First-principles data

PdIn in Pm-3m, -1.6% uniaxial strain along [110] | DFT-PBEsol | lowest optical phonon at the zone centre (negative if imaginary) 138.1 cm⁻¹
NiMo3Se8 in R-3 | DFT-r2SCAN (remark: doubtful) | density 6.781 g/cm³ | mean distance to the nearest neighbour 2.571 Å | lattice constant a 8.793 Å | lattice constant c 10.73 Å | mean distance from the Ni site to its 6 nearest neighbours 2.577 Å
Ta3W6NbNi2 intermetallic in Immm, fixed Ta3W6NbMo2 cell | DFT-PBEsol (remark: without LO-TO splitting) | top optical phonon 234 cm-1
ordered Sc0.4In0.6N in Imm2 | MACE-MPA-0 (machine-learned potential) | lowest optical phonon at the zone centre (negative if imaginary) 75.09 cm⁻¹
W in Im-3m, under uniaxial strain of +1% in the [111] direction | EAM (force field) | volume 15.5 Å³/atom; vs experiment: unstrained W (Im-3m): volume 15.85 Å³/atom (diffraction)
ZrMoGe2Si2 in C2/m | DFT-r2SCAN | volume 15.9 Å³/atom
calcium molybdenum oxide (Ca2MoO5) in C2, P = 3 GPa | DFT-HSE06 | longest distance from Ca to its first shell of neighbours 2.598 Å | change in volume -3.626 %
wolframite NbInO4, shear strain of +1.5% between the [100] and [010] directions | DFT-HSE06 | mean distance to the nearest neighbour 1.944 Å | shortest distance from O to its first shell of neighbours 1.868 Å | longest distance from O to its first shell of neighbours 2.167 Å
Be4SO3 in Amm2, ε_biax = +2% in the (001) plane | DFT-PBEsol | static permittivity 9.5
K2PdSe2 in Immm | PBEsol on HSE06 bands with spin–orbit coupling | electron mobility at 300 K (mean over directions) 23.45 cm²/(V s)
TiOsGa2 intermetallic in F-43m | SevenNet-l3i5 (machine-learned potential) | lowest optical phonon at the zone centre (negative if imaginary) 105.5 cm⁻¹
SrMg2Pd intermetallic in R3m | SevenNet-l3i5 (machine-learned potential) (remark: without LO-TO splitting) | top optical phonon 283 cm-1
FeRh4 intermetallic in I4/m | DFT-PBEsol (remark: not the ground state) | density of states within about 0.4 eV of the Fermi level 1.266 states/eV per atom | spin polarisation near the Fermi level 6.34 % | shear modulus (Hill average) 139.3 GPa | Young's modulus (Hill average) 353.8 GPa | elastic constant C11 419.4 GPa | elastic constant C12 161.1 GPa
cesium potassium chloride (Cs2KCl3) in P-3m1 | DFT (LDA) | mean electron mass 0.39 m_e
lithium copper scandium sulfide (LiCuSc2S4) in I-42m | HSE12 | volume 21.9 Å³/atom
lithium barium bismuth arsenide (Li2Ba2BiAs) in P-6m2 | DFT-PBEsol (remark: doubtful) | mean electronic relative permittivity 11.29 | lattice thermal conductivity along the c axis at 300 K 1.072 W/(m K) | long-wavelength refractive index (mean over directions) 3.359
Sc2CS in R-3m | DFT (LDA) | theoretical band gap 0.00 eV
barium yttrium oxide (Ba3Y4O9) in R3 | DFT-PBEsol | theoretical band gap 3.43 eV; vs experiment: band gap 5.59 eV (powder, diffuse reflectance)
LaTiPd2Zn intermetallic in I-4m2 | DFT-r2SCAN | density 7.796 g/cm³ | mean distance to the nearest neighbour 2.719 Å | lattice constant a 4.063 Å | lattice constant c 12.00 Å | mean distance from the Pd site to its 5 nearest neighbours 2.631 Å
KBrCl2 in P63/mmc | r2SCAN+D3(BJ) | volume 38.9 Å³/atom
Ta3Co4Rh intermetallic in Cmmm | r2SCAN+rVV10 | volume 13.2 Å³/atom
B2 InRh, biaxially strained by -3% in the (001) plane, cell otherwise fixed | HSE03 | lowest optical phonon at the zone centre (negative if imaginary) 199.5 cm⁻¹
Ba3La intermetallic in Pm-3m | MACE-MPA-0 (machine-learned potential) | volume 54.1 Å³/atom
Mg2BaPAs in P3m1 | DFT-PBEsol | energy of formation -0.95 eV/atom